First-principles data

Within optB88-vdW, cadmium hafnium oxide (Cd2HfO4) (C2/m) (+2.25% biaxial strain in the (001) plane) is found to have a lowest optical phonon at the zone centre (negative if imaginary) of 33.46 cm⁻¹.
niobium aluminum carbide (NbAl2C2) (R-3m) was studied in DFT (r2SCAN), where its volume equals 12 Å³/atom.
palladium nickel germanide (PdNi2Ge4) (R-3m) (+1.5% biaxial strain in the (0001) plane) was studied in r2SCAN+rVV10, where its theoretical band gap equals 0.0 eV.
AlB2P3 (P3m1) (+1.5% uniaxial strain along [0001]) was studied in DFT (r2SCAN), where its volume equals 15 Å³/atom.
ordered GeSe0.5Te0.5 (R3m) was studied in DFT-LDA, where its formation energy equals -0.1 eV/atom.
Within DFT-LDA, Ga4N3As (P3m1) (+1.5% biaxial strain in the (10-10) plane) is found to have a density of states within about 0.2 eV of the Fermi level of 0.116 states/eV per atom.
lithium calcium arsenide (LiCaAs) (P-6m2) was studied in PBE0@PBE, where its theoretical smallest direct gap equals 2.575 eV.
Within HISS, titanium nickel hydride (Ti2NiH2) (I4/mmm) (remark: doubtful: it relaxed to a cell whose proportions differ from the given one's by over 8%; without LO-TO splitting) is found to have a highest zone-center phonon frequency of 1432 cm-1.
Within DFT (r2SCAN), Rb2LiIrI6 (P-3m1) is found to have a formation energy of -1.2 eV/atom.
Within r2SCAN+D3(BJ), Sb4O2S2TeSe (Cm) (-1% uniaxial strain along [010]) is found to have an energy relative to the unstrained cell of 0.728 meV/atom and a uniaxial stress, positive in tension of -0.967 GPa.
Within DFT (PBEsol), lanthanum platinum bismuth oxide (LaPtBiO6) (P312) (remark: doubtful) is found to have a hole mass (harmonic mean over directions) of 1.904 m_e.
cadmium silicon diphosphide (I-42d) was studied in DFT (r2SCAN), where its theoretical band gap equals 1.6 eV. As measured, CdSiP2 (I-42d) has a band gap of 2.1 eV (chalcopyrite, 77 K, pseudodirect).
Within DFT (r2SCAN), rubidium gold oxide (RbAuO2) (C2/m) (on the lattice of KAuO2) is found to have a theoretical band gap of 1.6 eV.
Within DFT (PBEsol), barium oxide (BaO3) (Aea2) is found to have a theoretical smallest direct gap of 2.397 eV.
Within DFT (r2SCAN), nickel silver silicide (NiAg2Si) (I-4m2) (remark: doubtful: it relaxed to a cell whose proportions differ from the given one's by over 8%) is found to have an elastic constant C44 of -0.24 GPa.
Within DFT-LDA, 4H-Ag (P63/mmc) (+1.2% uniaxial strain along [11-20]) is found to have a lowest optical phonon at the zone centre (negative if imaginary) of 48.81 cm⁻¹.
Within r2SCAN+D3(BJ), K3Ga3S3Te2Se (P31m) is found to have a density of 3.704 g/cm³, a mean distance to the nearest neighbour of 2.796 Å, a lattice constant a of 6.227 Å, a lattice constant c of 10.10 Å and a mean distance from the K site to its 4 nearest neighbours of 3.328 Å.
Within r2SCAN50, GaBP2 (R3m) (+2% biaxial strain in the (0001) plane) is found to have a theoretical band gap of 3.5 eV.
Within DFT (PBEsol), magnesium mercury zinc selenide (Mg2HgZn5Se8) (P3m1) (+1.5% uniaxial strain along [11-20]) is found to have a lowest optical phonon at the zone centre (negative if imaginary) of 15.90 cm⁻¹.
Within PET-OMAD-S (machine-learned potential), MgHg3S2Te2 (R3m) is found to have a shear modulus (Hill average) of 14.05 GPa, a Young's modulus (Hill average) of 38.30 GPa, an elastic constant C11 of 67.92 GPa, an elastic constant C12 of 36.36 GPa, an elastic constant C13 of 33.24 GPa and an elastic constant C33 of 76.86 GPa.
Within HSEsol, the Au-Ag-In compound Au3Ag2In (P-6m2) is found to have a theoretical band gap of 0.0 eV.
YSc3C2Se2 (P3m1) was studied in HISS (remark: doubtful), where its theoretical smallest direct gap equals 1.614 eV.
the V-Ga-Fe compound VGaFe2 (P4/mmm) (on the lattice of VGaRu2) was studied in DFT (r2SCAN) (remark: doubtful), where its mean distance to the nearest neighbour equals 2.589 Å and its mean distance from the Fe site to its 8 nearest neighbours equals 2.589 Å.
Within GW (G0W0@r2SCAN), scheelite-type BaWO4 (I41/a) is found to have a theoretical smallest direct gap of 7.290 eV.
ZrTa (P4/nmm) was studied in PET-OMAD-S (machine-learned potential), where its volume equals 20 Å³/atom.
gold(II) sulfate (I-4) was studied in DFT (r2SCAN), where its volume equals 13 Å³/atom. In experiments on AuSO4 (Pbca), the volume is 14.71 Å³/atom (diffraction).
Within DFT (PBEsol), the Nb-Ru-Ga compound NbRu2Ga (Fm-3m) (on the lattice of VRu2Ga) is found to have a lowest optical phonon at the zone centre (negative if imaginary) of 231.3 cm⁻¹.
the Mg-La-Cu-Zn compound MgLaCuZn (F-43m) was studied in DFT (PBEsol), where its formation energy equals -0.2 eV/atom.
Within DFT (PBEsol), the Nb-Ru compound NbRu3 (P63/mmc) is found to have a volume of 14 Å³/atom.
lithium lanthanum niobium oxide (LiLa2NbO6) (P21/c) (+1% biaxial strain in the (001) plane) was studied in DFT (r2SCAN), where its energy relative to the unstrained cell equals 1.273 meV/atom and its mean in-plane stress, positive in tension equals 1.554 GPa.
AgSnBi (F-43m) was studied in hybrid DFT (HSE06), where its density of states within about 0.2 eV of the Fermi level equals 0.294 states/eV per atom, its mean Fermi velocity equals 6.351 10⁵ m/s, its elastic constant C11 equals 77.11 GPa, its elastic constant C12 equals 48.18 GPa and its elastic constant C44 equals -2.50 GPa.
Within rev-vdW-DF2, CuAl3Sb2Te2 (P-4m2) is found to have a hole mass (harmonic mean over directions) of 0.221 m_e.